Simulation summary

In the lab, ZnSe (F-43m) shows a formation enthalpy of -163 kJ/mol. zinc blende ZnSe was studied in BEEF-vdW, where its formation energy per atom equals -0.72 eV/atom.

Hf3Ge2 (space group P4/mbm) was studied in LDA, where its atomic volume equals 17.8 Å^3/atom.

In experiments on Ni2SiO4 (Fd-3m), a = 8.045 Å (293 K, diffraction). Within rVV10, dinickel orthosilicate spinel is found to have a unit-cell edge length a of 8.157 Å.

platinum diarsenide (PtAs2) (space group Pa-3) was studied in r2SCAN-L, where its calculated minimum direct band gap equals 0.82 eV.

Experimentally, LuPt3 (Pm-3m) has a volume of 16.33 Å³/atom (diffraction). Within vdW-DF-cx, L12 LuPt3 is found to have an atomic volume of 16.4 Å^3/atom.

hausmannite (manganomanganic oxide) was studied in optB86b-vdW, where its calculated minimum direct band gap equals 0.76 eV.

Experiment gives Ag8SnSe6 (Pmn21) a = 7.917, b = 7.822, c = 11.045 Å (diffraction, on the paper's own axes). Within rVV10, beta-Ag8SnSe6 is found to have a unit-cell edge length a of 8.180 Å, a b-axis lattice constant of 7.896 Å and a c-axis lattice parameter of 11.186 Å.

In experiments on Zr5Pb3 (P63/mcm), a = 8.53 Å (Mn5Si3 type). Zr5Pb3 (space group P6_3/mcm) was studied in r2SCAN, where its unit-cell edge length a equals 8.630 Å and its c-axis lattice parameter equals 5.867 Å.

As measured, FeO (Fm-3m) has a volume of 10.12 Å³/atom (298 K, diffraction). iron monoxide (FeO) (space group Fm-3m) was studied in BLYP, where its atomic volume equals 10.3 Å^3/atom.

Measurements on Mo2S3 (P21/m) find a volume of 16.48 Å³/atom (diffraction). Within rev-vdW-DF2, molybdenum(III) sulfide (Mo2S3) (space group P2_1/m) is found to have an atomic volume of 16.4 Å^3/atom.

As measured, MnAs (Pnma) has a volume of 16.73 Å³/atom (diffraction). Within B3LYP, NiAs-type manganese monoarsenide is found to have an atomic volume of 19.4 Å^3/atom.

In experiments on Na2ZnSn2S6 (Fdd2), a = 12.951, b = 23.58, c = 7.285 Å (293 K, diffraction, on the paper's own axes). Within vdW-DF-cx, Na2ZnSn2S6 (space group Fdd2) is found to have a unit-cell edge length a of 13.030 Å, a b-axis lattice constant of 23.382 Å and a c-axis lattice parameter of 7.276 Å.